{"formula": "Th5GeAs4", "sg": "Immm", "xc": "DFT (r2SCAN)", "shear modulus μ [GPa]": 53, "elastic modulus (E) [GPa]": 136}
{"formula": "Ca3AgSn3", "sg": "Imm2", "xc": "DFT (r2SCAN)", "electron-phonon resistivity at 300 K [uOhm cm]": 89}
{"formula": "MgGaAlTe4", "sg": "I-4", "xc": "DD-RSH-CAM with spin-orbit coupling", "calculated lowest direct band-to-band transition energy minus band gap in DD-RSH-CAM [eV]": 0.29}
{"formula": "CaMoO3", "sg": "Pnma", "xc": "r2SCAN+U", "density [g cm⁻³]": 5.10, "energy relative to competing phases [meV atom⁻¹]": 6, "expt.": "density = 5.171 g/cm³ (perovskite type, X-ray cell volume)"}
{"formula": "zircon-type LuAsO4", "xc": "hybrid DFT (HSE06)", "calculated Eg^dir [eV]": 6.03, "calculated band gap with SOC [eV]": 6.03, "density [g cm⁻³]": 6.86, "energy relative to competing phases [meV atom⁻¹]": -185}
{"formula": "GdNbO4(010)", "sg": "C2/c", "xc": "DFT (r2SCAN)", "ionization potential (IP) [eV]": 7.6}
{"formula": "Y3VO6", "sg": "Ibca", "xc": "DFT (r2SCAN)", "remark": "the magnetic order is undecided", "total magnetic moment per atom [μB/atom]": 0.2}
{"formula": "Cu2HgSiTe3Se", "sg": "Cm", "xc": "DFT (r2SCAN)", "formation energy [eV atom⁻¹]": -0.2}
{"formula": "AgAuSe2", "sg": "P21/c", "xc": "DFT (r2SCAN)", "density [g cm⁻³]": 8.38, "energy relative to competing phases [meV atom⁻¹]": 19, "cohesive energy per atom [eV atom⁻¹]": 2.95, "total density of states (TDOS) at EF [per eV per atom]": 0.23}
{"formula": "Ca3Ni6RuB2", "sg": "R-3m", "xc": "DFT (r2SCAN)", "smallest principal value of the phonon-limited resistivity tensor at room temperature [uOhm cm]": 31.13}
{"formula": "beta-SrSi2", "sg": "I41/amd", "xc": "DFT (r2SCAN)", "shear modulus μ [GPa]": 42, "elastic modulus (E) [GPa]": 101}
{"formula": "CuGa3As2Te2", "sg": "C2", "xc": "r2SCAN+rVV10", "density [g cm⁻³]": 5.68, "energy relative to competing phases [meV atom⁻¹]": 41, "cohesive energy per atom [eV atom⁻¹]": 3.37}
{"formula": "KSi3As3", "sg": "Pbam", "xc": "Boltzmann equation in r2SCAN", "fractional contribution of intermode tunnelling to κph at room temperature from the phonon Boltzmann equation in r2SCAN [%]": 4.92, "ratio of the largest to the smallest principal lattice thermal conductivity at room temperature calculated with r2SCAN": 11.05, "minimum over directions of the r2SCAN lattice thermal conductivity (LTC) at room temperature [W/(m·K)]": 0.54, "mean relative phonon linewidth at room temperature (r2SCAN) [%]": 1.6, "BTE-calculated mean phonon thermal conductivity κph at room temperature using the r²SCAN functional [W/(m·K)]": 2.59}
{"formula": "PdTeSe", "sg": "P3m1", "xc": "rev-vdW-DF2", "density [g cm⁻³]": 7.82, "energy relative to competing phases [meV atom⁻¹]": -7, "total density of states (TDOS) at EF [per eV per atom]": 0.47}
{"formula": "Ga2SiTe", "sg": "Pna21", "case": "gap: HSE06, wavelength: 2000, thickness: 500", "xc": "an independent-particle absorption spectrum (r2SCAN, shifted to HSE06's gap)", "calculated absorption onset relative to the band gap [eV]": 0.57, "index of refraction n for 2000 nm light": 3.39, "birefringence Δn at 2000 nm": 0.073}
{"formula": "ordered GeSe0.5S0.5", "sg": "Pmc2_1", "xc": "hybrid DFT (HSE06)", "calculated Eg^dir [eV]": 1.62, "expt.": "GeSe0.5S0.5 (alloy, Pnma): smallest direct gap = 1.38 eV (polarised absorption and photoreflectance)"}
{"formula": "ordered CuTe0.25S0.75(100)", "sg": "Pmn2_1", "xc": "DFT (r2SCAN)", "WF [eV]": 5.5}
{"formula": "LaAg2Sb2", "sg": "Cmcm", "case": "(151) surface", "xc": "r2SCAN+rVV10", "γ_surf [J m⁻²]": 0.9}
{"formula": "olivine-type LiScSiO4", "xc": "the Bethe-Salpeter equation for an X-ray absorption spectrum (on r2SCAN's bands)", "remark": "at one of O's 3 sites", "O K-edge XANES first-peak cross section (BSE) [Mb]": 1.19}
{"formula": "marcasite-type RuSb2", "xc": "hybrid DFT (HSE06)", "a-axis lattice thermal conductivity at room temperature (BTE, HSE06) [W/(m·K)]": 26.59, "HSE06 phonon thermal conductivity in the b direction at room temperature from Boltzmann transport theory [W/(m·K)]": 27.78, "lattice part of the thermal conductivity parallel to c at room temperature (Boltzmann transport theory, HSE06 hybrid DFT) [W/(m·K)]": 30.46, "MFP below which phonons contribute 50% of κ_lat at room temperature (HSE06, BTE) [nm]": 65.4, "average lattice thermal conductivity without isotope scattering at room temperature from the Boltzmann transport equation using HSE06 [W/(m·K)]": 29.87, "four-phonon scattering fraction for heat-carrying phonons at room temperature (BTE, HSE06) [%]": 4.2}
{"formula": "ordered GaSb0.25P0.75", "sg": "P-43m", "xc": "hybrid DFT (HSE06)", "total magnetic moment per atom [μB/atom]": 0.0}
{"formula": "beta-Mg2Si", "xc": "r2SCANh", "formation energy [eV atom⁻¹]": -0.2, "expt.": "formation enthalpy = -63.59 kJ/mol (cubic)"}
{"formula": "CaReN3", "sg": "C2/c", "xc": "DFT (r2SCAN)", "total magnetic moment per atom [μB/atom]": 0.0}
{"formula": "TiV6Mo5", "sg": "Cmmm", "xc": "DFT (r2SCAN)", "formation energy [eV atom⁻¹]": -0.1}
{"formula": "Ba8Nb7O24", "sg": "P-3m1", "xc": "DFT (r2SCAN)", "shear modulus μ [GPa]": 74, "elastic modulus (E) [GPa]": 189}
{"formula": "Ga4SnSb2Te(112)", "sg": "I-42m", "xc": "r2SCAN+rVV10", "remark": "may be polar", "γ_surf [J m⁻²]": 0.7}
{"formula": "Sr3Al2Ge2", "sg": "Immm", "xc": "DFT (r2SCAN)", "lowest principal plasma energy [eV]": 0.72, "intermediate-to-maximum principal plasma frequency ratio": 0.90, "solar-weighted absorptance of a planar surface [%]": 59, "light transmittance τv of a layer of thickness 10 nm under daylight illumination [%]": 28, "−ε′/ε″ (633 nm)": 0.00, "reflectance R at λ = 633 nm [%]": 42}
{"formula": "Mg3CdS4", "sg": "P-43m", "xc": "hybrid DFT (HSE06)", "calculated Eg^dir [eV]": 3.77, "calculated band gap with SOC [eV]": 3.74, "density [g cm⁻³]": 2.79, "energy relative to competing phases [meV atom⁻¹]": 17}
{"formula": "Tm3Au3Sb4", "sg": "I-43d", "xc": "hybrid DFT (HSE06)", "volume [Å³ per atom]": 24}
{"formula": "Ca4Al6O12S", "sg": "I-43m", "xc": "hybrid DFT (HSE06)", "calculated E_gap [eV]": 5.0}
{"formula": "AlSiTe", "sg": "R-3m", "xc": "r2SCAN+rVV10", "volume [Å³ per atom]": 27}
{"formula": "BiNiO3(11-3)", "sg": "P2_1/c", "xc": "DFT (r2SCAN)", "γ_surf [J m⁻²]": 1.0}